Simulation summary

At the r2SCAN level, Mg4Rh5In [#123] shows an E_f of -0.51 eV/atom. At the r2SCAN+U level, FeSbO4 [#109] shows a G-modulus of 103 GPa and a modulus of elasticity in tension of 265 GPa. At the r2SCAN+U+rVV10 level, Ti2VO6 [P42/mnm] shows a maximum magnetic moment on an individual atom of 0.80 Bohr magnetons, a magnetization of 0.00 T and an energy of the lowest non-ferromagnetic order relative to the ferromagnetic state of -2 meV per magnetic atom. According to r2SCAN+rVV10, Mg2Ge3O8 [#186] has a bulk elastic modulus of 167 GPa. At the r2SCAN, Reuss's bound at 300 K level, ZnAlAsS [#160] shows a bulk modulus (Reuss bound) at 300 K calculated with r²SCAN of 72.4 GPa. According to r2SCAN+rVV10, the (110) surface of LiMgAs [F-43m] has an ionization potential of 4.76 eV. According to r2SCAN, Cs2Te2 (010) [#55] has an ionization potential of 2.91 eV. At the r2SCAN level, Ca2Zn6Ge3 [#189] shows a magnetic moment of 0.00 μ_B/atom. According to r2SCAN+rVV10, Zr4BN2 [Cmcm] has an E_f of -1.39 eV/atom. At the PBEsol ΔSCF, scaled to measurement level, LaMgGa3O7 [#35] shows an estimated energy of the first Ce³⁺ 4f–5d absorption band of 3.28 eV. According to RPA, on RPBE's structures, gamma-TiCu (001) [#129] (sites: 1) has a hydrogen adsorption energy in the random phase approximation of -0.47 eV, a sulfur adsorption energy in the random phase approximation of -2.48 eV and an E_ads(H) − E_ads(S) (RPA) of 2.01 eV. At the r2SCAN+rVV10 level, HgGa4Sb4Te [Cm] shows an E_f of -0.19 eV/atom. According to HSE06, Mg3MoN4 [Pmn21] has a calculated minimum direct band gap of 4.41 eV, a ρ_calc of 3.67 g cm⁻³ and an E_compound − E_competing phases of -42 meV per atom. At the r2SCAN level, TiFeCo4Si2 [P4/mmm] shows a ρ_calc of 7.25 g cm⁻³, an E_compound − E_competing phases of 15 meV per atom, a cohesive energy Ec of 5.23 eV/atom and a density of states at the Fermi level of 0.15 per eV per atom. At the RPBE level, Ca2IrSi (0001) [#160] (remark: on (0001), nearest to Ca) shows a DFT-RPBE H2O dissociation barrier relative to the adsorbed molecule of 0.24 eV and a RPBE energy of the H2O dissociation transition state relative to the gas-phase molecule and clean surface of -0.28 eV. According to r2SCAN, NbSn [#198] has a magnetic moment of 0.00 μ_B/atom. According to r2SCAN, Co3Rh [#187] has an E_f of 0.05 eV/atom. According to r2SCAN, YHf2N3 [P-3m1] has a G-modulus of 170 GPa and a modulus of elasticity in tension of 412 GPa. According to r2SCAN, Ti3Zn2O [#213] has a ρ_calc of 6.11 g cm⁻³, an E_compound − E_competing phases of -6 meV per atom, a cohesive energy Ec of 4.46 eV/atom and a density of states at the Fermi level of 0.65 per eV per atom. At the RPBE level, CePdGa6 (102) [#123] shows an energy of adsorption of CH3 (GGA-RPBE) of 0.80 eV. According to r2SCAN, Cu2SiTeSe2 [Imm2] has an E_f of -0.28 eV/atom. At the DD-r2SCANH with spin-orbit coupling level, Sr4Ta2O9 [P-3c1] shows a smallest vertical gap relative to the band gap Eg, both from DD-r2SCANH of 0.00 eV. According to r2SCAN, Tb2FeC4 [#72] (remark: 4f moments left out) has a magnetic moment of 0.00 μ_B/atom. According to PBEsol, MnAl2 [I4/mmm] has a ρ_calc of 4.63 g cm⁻³, an E_compound − E_competing phases of 47 meV per atom and a density of states at the Fermi level of 0.53 per eV per atom. According to r2SCAN+rVV10, Hg8Zn3MoTe12 [P1] has an E_f of -0.16 eV/atom. According to r2SCAN, Ba16Ag8Sc7GaO32 (111) [#139] has a surface energy σ of 0.89 J m⁻². According to r2SCAN+rVV10, the (0001) surface of NdDy [R3m] has a surface energy σ of 0.92 J m⁻². At the r2SCAN level, Zr2Cu2In (111) [#136] shows a surface energy σ of 1.84 J m⁻². At the the study of a defect (r2SCAN+rVV10, against HSE06's band edges) level, As at the Se position (As_Se) in GeSe2 [#43] shows a ΔEf of the defect at midgap under optimal growth conditions for its formation of 0.96 eV. According to r2SCAN+rVV10, Na2Au3Bi5 [Cmc21] has a G-modulus of 11 GPa and a modulus of elasticity in tension of 30 GPa. According to PBEsol, ZrCo2 [#227] has an area-weighted mean surface energy from the Wulff construction of 2.659 J m⁻², a particle flatness (Wulff model) of 1, an elongation of the equilibrium crystal shape of 1, a Wulff shape sphericity Ψ of 0.99 and a 5 nm particle formation energy of -0.102 eV/atom. At the HSE06, as a correction to r2SCAN+rVV10 level, CuGa3As2Te2 (114) [#115] (against: water) shows an IP (HSE06) of 5.00 eV and an electron affinity χ calculated with HSE06 of 3.91 eV.